First-principles data

## Ga3AlP2As2 [Pm], +0.8% biaxial strain in the (001) plane
PET-OMAD-S+D3(BJ) (machine-learned potential) results
total energy per atom referenced to zero strain: 1.271 meV per atom
average of the two in-plane principal stresses (tension taken as positive): 1.224 GPa

## B4N3As [P3m1]
PBEsol results
ρ: 4.460 g/cm3
mean NN distance: 1.618 angstrom
unit-cell edge length a: 2.701 angstrom
lattice parameter c: 9.439 angstrom
mean As-site bond distance (CN = 4): 1.974 angstrom

## MoSe2, sheet
GFN1-xTB (tight binding) results
electron band mass: 0.59 m₀

## MgZnO2 [P-6m2], uniaxially strained by +1.6% along [0001]
PBEsol results
total energy per atom referenced to zero strain: 1.284 meV per atom
longitudinal stress in uniaxial tension (+) or compression (−): 2.387 GPa

## Ba2SrCaTi4O12 [I4/mmm], biaxial ε∥ = +1%, (110) plane
LDA results
V/N: 11.9 Å³ per atom

## InGaP2 [P3m1]
r2SCAN results
enthalpy of formation: -0.40 eV atom⁻¹

## YLuTa2O8 [P2]
PBE results
remark: doubtful: it includes the strain energy of another functional's geometry
enthalpy of formation: -3.26 eV atom⁻¹

## cobalt monogermanide (CoGe) [Pnma]
PBE results
remark: doubtful
average DOS within approximately ±0.4 eV of the Fermi level: 0.697 states/eV per atom

## CsKSe [F-43m]
PET-OMAD-S+D3(BJ) (machine-learned potential) results
V/N: 40.2 Å³ per atom

## ScBa2TaO6 [P4/mmm], P4/mmm order with 33% unlike pairs
PBE results
total-energy difference E − E(ordered Pmm2): 0.502 meV per atom

## In2GaSb3 [Imm2], uniaxially strained by +3.6% along [100]
AM05 results
remark: doubtful
total energy per atom referenced to zero strain: 7.199 meV per atom

## WSnO4 [P4/mmm], -2.4% biaxial strain in the (110) plane
PBE results
unit-cell edge length a: 3.535 angstrom
lattice parameter c: 5.001 angstrom
ρ: 9.743 g/cm3
mean NN distance: 2.136 angstrom
shortest O nearest-neighbour distance: 2.122 angstrom
longest O–neighbour distance in the first coordination sphere: 2.655 angstrom

## sodium niobium oxide (NaNbO3) [Amm2]
GW (G0W0@PBE) results
theoretical min. direct gap: 4.526 eV
expt.: NaNbO3 (Pbcm): smallest direct gap 4.45 eV (295 K, spectroscopic ellipsometry)

## NiPdSi2 [P21]
PET-OMat-S (machine-learned potential) results
V/N: 13.0 Å³ per atom

## MgZnW2O8 [P2]
MACE-MPA-0 (machine-learned potential) results
lowest optical-branch frequency at the BZ center (negative for an imaginary mode): 98.67 cm^-1

## simple cubic arsenic
LDA results
ρ: 6.504 g/cm3
mean NN distance: 2.674 angstrom
unit-cell edge length a: 2.674 angstrom
mean As-site bond distance (CN = 6): 2.674 angstrom
expt.: As (gray arsenic (α), R-3m): density 5.73 g/cm³

## Mo3ReS4Se4 [P-6m2]
PET-OMat-S (machine-learned potential) results
remark: doubtful: it includes the strain energy of another functional's geometry
enthalpy of formation: -0.60 eV atom⁻¹

## CdZn5OTe5 [P3m1]
PBEsol results
ρ: 5.787 g/cm3
mean NN distance: 2.483 angstrom
unit-cell edge length a: 4.221 angstrom
lattice parameter c: 20.33 angstrom
mean O-site bond distance (CN = 4): 2.307 angstrom

## Mg2HgZnO4 [P4mm]
SevenNet-l3i5 (machine-learned potential) results
V/N: 11.8 Å³ per atom

## NbMoO5 [Amm2], biaxial ε∥ = +2%, (010) plane
PBE results
average DOS within approximately ±0.2 eV of the Fermi level: 0.332 states/eV per atom

## gallium(III) arsenide (GaAs)
r2SCAN results
remark: without LO-TO splitting
highest optical phonon frequency at Γ: 265 cm^-1
expt.: highest zone-centre phonon 269 cm⁻¹ (far-infrared ellipsometry)

## In3AlGa2P6 [P31m], biaxial ε∥ = +2%, (0001) plane
r2SCAN+D3(BJ) results
harmonic mean of the directional hole effective masses: 0.274 m₀
total energy per atom referenced to zero strain: 9.393 meV per atom
average of the two in-plane principal stresses (tension taken as positive): 3.207 GPa

## dipotassium telluride (K2Te) [Fm-3m]
LDA results
theoretical electronic band gap: 1.89 eV

## wurtzite zinc(II) sulfide [P63mc], starting prototype: wurtzite
PBE results
V/N: 20.2 Å³ per atom
expt.: volume 19.81 Å³/atom (diffraction)

## Mn2SSe [P3m1], biaxial ε∥ = +1.6%, (10-10) plane
WC results
remark: not the ground state; doubtful
average DOS within approximately ±0.2 eV of the Fermi level: 0.373 states/eV per atom
near-EF spin polarization: -38.84 %

## hexagonal trilithium antimonide [P63/mmc]
HSE06@PBE results
theoretical electronic band gap: 0.95 eV
expt.: band gap 1.0 eV (α, Na3As type, thermal gap, approximate)

## K3Sb [P63/mmc]
GW (G0W0@PBE) results
theoretical electronic band gap: 0.83 eV
expt.: band gap 1.1 eV (hexagonal, n-type photocathode)

## rhombohedral gallium trifluoride
optB88-vdW results
electron band mass: 0.57 m₀

## Zn2SSe [Cm]
PBEsol results
theoretical min. direct gap: 1.561 eV

## HfSiC2 [P3m1]
HSE06 results
theoretical min. direct gap: 1.275 eV

## GaBPSb [R3m]
PBE results
remark: doubtful: it includes the strain energy of another functional's geometry
enthalpy of formation: 0.01 eV atom⁻¹

## AlCl3, sheet, -1% biaxial strain in its plane
PBE results
total energy per atom referenced to zero strain: 1.726 meV per atom
average in-plane stress (tensile positive): -0.555 N/m